We ran HISS on Ta6W5Nb [Immm] (-1.5% biaxial strain in the (001) plane, other dimensions held) and found that its density of states N(E) averaged over approximately E_F ± 0.4 eV is 0.687 states/eV per atom, its total energy per atom referenced to zero strain is 12.84 meV/atom and its average in-plane stress (tensile positive) is -8.694 GPa.
We ran HSE06+D3(BJ) on C12H8AuN5O3 [C2, no. 5] and found that its computed electronic band gap is 2.42 eV.
When TiReS4 [P-3m1] (at 4 GPa) is calculated with rev-vdW-DF2, the lattice parameter along the a axis is 3.229 Å, the c-axis lattice parameter is 22.64 Å, the density is 5.885 g/cm³, the average distance from each atom to its closest neighbor is 2.396 Å, the d_min(Ti–first shell) is 2.387 Å and the longest Ti bond length in the first coordination shell is 2.418 Å.
We ran DFT-r2SCAN on CuHgF5 [C2/m] (remark: doubtful) and found that its formation enthalpy is -1.59 eV/atom.
We ran DFT-r2SCAN on PtNi2Ge4 [R-3m, no. 166] ((0001) biaxial strain, ε = -1.2%) and found that its lattice parameter along the a axis is 3.771 Å, its c-axis lattice parameter is 25.59 Å, its density is 9.533 g/cm³, its average distance from each atom to its closest neighbor is 2.429 Å, its d_min(Pt–first shell) is 2.574 Å and its longest Pt bond length in the first coordination shell is 2.580 Å.
When Mg4Sn3 [Immm] (at 1 GPa) is calculated with DFT-r2SCAN (remark: doubtful: the k-mesh, or the interpolation on it, may be too coarse), the lattice parameter along the a axis is 3.250 Å, the unit cell dimension b is 4.308 Å, the c-axis lattice parameter is 22.82 Å, the d_min(Mg–first shell) is 3.062 Å and the longest Mg bond length in the first coordination shell is 3.315 Å.
We ran WC on FeCoNi2 [I4/mmm, no. 139] and found that its density of states N(E) averaged over approximately E_F ± 0.2 eV is 0.659 states/eV per atom, its average electron speed at the Fermi level is 3.454 10⁵ m/s, its spin polarization near the Fermi level is -53.33 % and its largest local spin magnetic moment μ_spin is 2.782 Bohr magnetons.
We ran DFT-PBEsol on MgMnCu4Cd2 [P4/mmm, no. 123] and found that its volume is 14.5 Å^3/atom.
We ran MACE-MPA-0 (machine-learned potential) on CaCd [Pnma, no. 62] and found that its formation enthalpy is -0.33 eV/atom.
When C6H5I2N [P212121, no. 19] ((010) biaxial strain, ε = -1%) is calculated with CHGNet 0.3.0+D3(BJ) (machine-learned potential), the volume is 14.1 Å^3/atom. In experiments on unstrained C6H5I2N (P212121), the volume is 14.58 Å³/atom (200 K, diffraction).
When NdCuCoP2 [I-4m2] is calculated with DFT-HSE06, the magnetic moment is 0.60 μ_B/atom.
We ran DFT (LDA) on SnSi4C3Ge2 [Imm2, no. 44] and found that its formation enthalpy is 0.25 eV/atom.